First-principles data

Formula  Symmetry  Case  expt.  Theory  Calculated VBM–CBM gap [eV]
CdZnS2  P-4m2  under 3 GPa pressure  -  HSEsol  2.6
GaAl3N4  Pm  Pm configuration, 33% heteroatomic pairs  GaAl3N4 (alloy, P63mc): band gap 5.2 eV (film, doped, 295 K, photoluminescence)  HSE06@PBE  4.9
HfZr3O8  Amm2  -  -  mBJ  5.2
4H-zinc monosulfide  -  -  band gap 3.85 eV (4H)  GGA-PBEsol  2.0